Compound & Symmetry & Case & Functional & Remark & Result & expt. \\
\hline
pyrite-type palladium pernitride & Pa$\bar{3}$ & Pt$_{Pd}$, sublattice concentration 1/16 & DFT (r2SCAN) & - & lattice constant a 4.991 Å; mean distance from the doped site to its 6 nearest neighbours 2.163 Å; change in volume per atom -1.549 % & - \\
LiLaPtSn & F$\bar{4}$3m & Ni$_{Pt}$, sublattice concentration 1/8 & DFT (r2SCAN) & - & lattice constant a 6.927 Å; mean distance from the doped site to its 8 nearest neighbours 2.955 Å; change in volume per atom -0.841 % & - \\
cubic indium oxide & - & Ag$_{In}$ (site 1 of 2), sublattice concentration 1/16 & DFT (r2SCAN) & - & lattice constant a 10.16 Å; mean distance from the doped site to its 6 nearest neighbours 2.200 Å; change in volume per atom -0.033 % & - \\
BaSr$_3$S$_4$ & Cmmm & Se$_{S}$ (next to 2 Ba and 4 Sr), sublattice concentration 1/16 & DFT (r2SCAN) & - & lattice constant a 8.718 Å; lattice constant b 12.31 Å; lattice constant c 4.353 Å; mean distance from the doped site to its 6 nearest neighbours 3.128 Å; change in volume per atom 0.757 % & - \\
Cd$_2$Al$_7$GeAs$_8$S$_2$ & R3m & middle impurity pair & DFT (r2SCAN) & - & lattice constant a 8.093 Å; lattice constant c 49.72 Å; shortest distance between the two Ge atoms 5.684 Å & - \\
TiPdAl & P6$_3$/mmc & - & DFT (r2SCAN) & - & lattice constant a 4.453 Å; lattice constant c 5.313 Å & - \\
CaPtAs & Pmc2$_1$ & - & DFT (r2SCAN) & - & lattice constant a 4.392 Å; lattice constant b 8.670 Å; lattice constant c 6.712 Å & - \\
calcium stannate & P2$_1$/c & N$_{O}$ (next to 1 Sn), sublattice concentration 1/24 & hybrid DFT (HSE06) & - & lattice constant a 6.476 Å; lattice constant b 5.491 Å; lattice constant c 7.315 Å; mean distance from the doped site to its nearest neighbour 2.049 Å; change in volume per atom 0.334 % & - \\
RuGa2 & Fddd & - & DFT (r2SCAN) & - & lattice constant a 4.726 Å; lattice constant b 8.186 Å; lattice constant c 8.682 Å & a = 8.19, c = 8.712 Å (orthorhombic TiSi2 type, ceramic, powder XRD, on the paper's own axes) \\
aluminum monoxycarbide & P$\bar{4}$m2 & N$_{C}$, sublattice concentration 1/8 & DFT (r2SCAN) & - & lattice constant a 3.238 Å; lattice constant c 4.210 Å; mean distance from the doped site to its 4 nearest neighbours 1.907 Å; change in volume per atom -0.509 % & - \\
KAlC$_2$O$_6$ & R$\bar{3}$ & - & DFT (r2SCAN) & - & lattice constant a 4.702 Å; lattice constant c 17.84 Å & - \\
HfZrSn$_2$S$_8$ & - & (100) slab, ca. 12 Å thick & DFT (PBEsol) & - & lattice constant a 8.048 Å; lattice constant b 8.317 Å; mean distance to the nearest neighbour 2.450 Å; height between the outermost atoms 11.60 Å & - \\
Ti$_5$Zn$_2$Ga$_5$ & C2/m & - & DFT (r2SCAN) & - & lattice constant a 13.65 Å; lattice constant b 4.082 Å; lattice constant c 8.509 Å & - \\
Ba$_3$Ca$_3$As$_2$P$_4$ & P$\bar{6}$2m & Lu$_{Ba}$, doped with 11.1% lutetium & DFT (r2SCAN) & - & lattice constant a 8.032 Å; lattice constant c 6.183 Å; mean distance from the doped site to its 6 nearest neighbours 2.991 Å; change in volume per atom -2.645 % & - \\
Mg$_3$CdZn$_4$S$_8$ & Cm & - & DFT (r2SCAN) & - & lattice constant a 26.52 Å; lattice constant b 3.919 Å; lattice constant c 6.821 Å & - \\
Hf$_5$Ga$_2$C$_3$ & C2/m & P$_{C}$ (site 2 of 2), sublattice concentration 1/9 & DFT (r2SCAN) & - & lattice constant a 5.762 Å; lattice constant b 3.327 Å; lattice constant c 16.65 Å; mean distance from the doped site to its 6 nearest neighbours 2.456 Å; change in volume per atom 2.310 % & - \\
Ga$_2$S$_2$Te & I4$_1$md & As$_{S}$, sublattice concentration 1/12 & DFT (r2SCAN) & - & lattice constant a 7.138 Å; lattice constant c 10.36 Å; mean distance from the doped site to its 3 nearest neighbours 2.431 Å; change in volume per atom 1.168 % & - \\
LiZrPdAl & F-43m & Ta substituting for Zr, 1 in 8 & DFT (r2SCAN) & - & lattice constant a 6.323 Å; mean distance from the doped site to its 8 nearest neighbours 2.685 Å; change in volume per atom -0.734 % & - \\
CsCO$_3$ & R$\bar{3}$c & - & DFT (PBEsol) & - & lattice constant a 5.944 Å; lattice constant c 22.59 Å & - \\
Mg$_2$Pb$_3$S$_5$ & C2/m & Na$_{Mg}$, sublattice concentration 1/6 & DFT (r2SCAN) & - & lattice constant a 6.904 Å; lattice constant b 3.981 Å; lattice constant c 16.94 Å; mean distance from the doped site to its 6 nearest neighbours 2.864 Å; change in volume per atom 0.517 % & - \\
KBaCoH$_6$ & F-43m, No. 216 & rubidium replacing potassium, on 1 of 8 sublattice sites & DFT (PBEsol) & - & lattice constant a 7.752 Å; mean distance from the doped site to its 12 nearest neighbours 2.807 Å; change in volume per atom 0.685 % & - \\
titanium & P6/mmm & Ge$_{Ti}$ (14-fold site), sublattice concentration 1/36 & DFT (r2SCAN) & - & lattice constant a 4.561 Å; lattice constant c 2.805 Å; mean distance from the doped site to its 14 nearest neighbours 2.949 Å; change in volume per atom -0.957 % & - \\
cadmium silicon phosphide chalcopyrite & - & Cu$_{Si}$, sublattice concentration 1/10 & DFT (r2SCAN) & - & lattice constant a 5.680 Å; lattice constant c 10.52 Å; mean distance from the doped site to its 4 nearest neighbours 2.255 Å; change in volume per atom -0.063 % & - \\
FeZnSnO$_4$ & Imma & Pb$_{Sn}$, sublattice concentration 1/4 & DFT (r2SCAN) & - & lattice constant a 6.011 Å; lattice constant b 6.429 Å; lattice constant c 8.668 Å; mean distance from the doped site to its 6 nearest neighbours 2.412 Å; change in volume per atom 1.822 % & - \\
D03 Fe$_3$Ga & - & vanadium substituting for Fe (next to 4 Fe and 4 Ga), sublattice concentration 1/24 & DFT (PBEsol) & doubtful & lattice constant a 5.676 Å; mean distance from the doped site to its 8 nearest neighbours 2.491 Å; change in volume per atom 0.514 % & - \\
Ba$_2$MgAu$_3$Ge$_4$ & P$\bar{4}$m2 & - & DFT (r2SCAN) & - & lattice constant a 4.574 Å; lattice constant c 11.03 Å & - \\
CaCuP$_2$ & - & (100) slab, thickness ≈ 10 Å, indices referred to the ordered cell & DFT (PBEsol) & - & lattice constant a 4.277 Å; lattice constant b 15.46 Å; mean distance to the nearest neighbour 2.439 Å; height between the outermost atoms 8.195 Å & - \\
CuBS2 & I-42d & - & DFT (r2SCAN) & - & lattice constant a 4.989 Å; lattice constant c 9.031 Å & a = 5.044, c = 8.947 Å (powder X-ray diffraction) \\
Mg$_2$Rh$_4$SnGe & P4/mmm & - & DFT (r2SCAN) & - & lattice constant a 4.338 Å; lattice constant c 6.245 Å & - \\
Mg$_5$Rh$_4$Pt & P4/mmm & - & DFT (r2SCAN) & - & lattice constant a 3.101 Å; lattice constant c 15.45 Å; density 8.139 g/cm³; mean distance to the nearest neighbour 2.676 Å; shortest distance between two atoms 2.667 Å & - \\
BaYAgTe$_3$ & Cmcm & - & DFT (r2SCAN) & - & lattice constant a 4.530 Å; lattice constant b 15.11 Å; lattice constant c 11.50 Å; density 6.052 g/cm³; mean distance to the nearest neighbour 2.965 Å; mean distance from Ag to its 4 nearest neighbours 2.802 Å & a = 4.477, b = 14.856, c = 11.336 Å (diffraction, on the paper's own axes) \\
Ag$_6$Zn$_6$Sn & C2/m & Ga$_{Zn}$ (site 1 of 2), sublattice concentration 1/12 & DFT (r2SCAN) & doubtful: a label or description may not fit the structure that was computed & lattice constant a 10.99 Å & - \\